With r2SCAN+rVV10, we obtain for NaSr2NpTe4 in P2/m a largest spin moment within a sphere of 3.85 μB.

With DFT-r2SCAN, we obtain for GdCrB4 in Pbam a largest spin moment within a sphere of 6.95 μB and a best other order less best altermagnet of -129 meV per magnetic atom.

With r2SCAN+rVV10, we obtain for CeSb in No. 225 a largest spin moment within a sphere of 1.02 μB. Measurements on CeSb (Fm-3m) find an ordered moment of 2.06 μB (for Ce).

With r2SCAN+U+rVV10, we obtain for Tl2CrCl5 in P4/mmm a largest spin moment within a sphere of 2.71 μB.

With r2SCAN+U, we obtain for manaksite (KNaMnSi4O10) a largest spin moment within a sphere of 4.16 μB.

Calculations on FeTaTe3 in No. 11 with r2SCAN+rVV10 yield a largest spin moment within a sphere of 2.78 μB.

With r2SCAN+rVV10, we obtain for K4NpS5 in No. 87 a largest spin moment within a sphere of 1.74 μB.

Calculations on Ca2TiMoO6 in No. 14 with r2SCAN+U yield a largest spin moment within a sphere of 1.06 μB and a best other order less best altermagnet of -20 meV per magnetic atom.

Calculations on Na2PbNpO6 in No. 14 with DFT-r2SCAN yield a largest spin moment within a sphere of 1.01 μB, a mean spin splitting in the top 1 eV of filled states of 0.014 eV, a mean spin splitting in the bottom 1 eV of empty states of 0.009 eV and a best other order less best altermagnet of -0.1 meV per magnetic atom.

With DFT-r2SCAN, we obtain for SrBiRuO6 in No. 163 a largest spin moment within a sphere of 1.46 μB.

With DFT-r2SCAN, we obtain for Sr3O2(PO4) in No. 36 a largest spin moment within a sphere of 0.44 μB and a best other order less best altermagnet of -9.6 meV per magnetic atom.

Calculations on SrCaNi(PO4)2 in No. 2 with r2SCAN+U yield a largest spin moment within a sphere of 1.71 μB.

With DFT-r2SCAN, we obtain for VH2 in I4/mmm a largest spin moment within a sphere of 1.31 μB.

Calculations on V10Mn in No. 12 with DFT-r2SCAN yield a largest spin moment within a sphere of 2.12 μB.

With DFT-r2SCAN, we obtain for AgRhIrO6 in P-31c a largest spin moment within a sphere of 0.57 μB.

With DFT-r2SCAN, we obtain for Mg13Fe in No. 12 a largest spin moment within a sphere of 2.80 μB.

With DFT-r2SCAN, we obtain for CeNpS3 in No. 62 a largest spin moment within a sphere of 3.61 μB and a best other order less best altermagnet of -11 meV per magnetic atom.

Calculations on Zr2Co5ZnB2 in No. 127 with DFT-r2SCAN yield a largest spin moment within a sphere of 0.71 μB, a mean spin splitting in the top 1 eV of filled states of 0.043 eV, a mean spin splitting in the bottom 1 eV of empty states of 0.038 eV, a largest spin polarisation of a current of 18 % and a best other order less best altermagnet of 0.5 meV per magnetic atom.

With r2SCAN+U+rVV10, we obtain for Co(SO4)2 in No. 12 a largest spin moment within a sphere of 1.20 μB.

Calculations on CaCoN in P42/mmc with DFT-r2SCAN yield a largest spin moment within a sphere of 1.40 μB and a best other order less best altermagnet of -334 meV per magnetic atom.

With DFT-r2SCAN, we obtain for Ti9ZnGa2 in No. 123 a largest spin moment within a sphere of 0.57 μB and a best other order less best altermagnet of -5.1 meV per magnetic atom.

Calculations on Na3FeSiO4(BO3) in No. 11 with r2SCAN+U yield a largest spin moment within a sphere of 3.58 μB.

With DFT-r2SCAN, we obtain for BaCo2N2 in No. 140 a largest spin moment within a sphere of 0.53 μB.

With r2SCAN+U+rVV10, we obtain for Cs3V2Cl9 in P63/mmc a largest spin moment within a sphere of 1.71 μB, a mean spin splitting in the top 1 eV of filled states of 0.000 eV, a mean spin splitting in the bottom 1 eV of empty states of 0.00 eV and a best other order less best altermagnet of -0.1 meV per magnetic atom.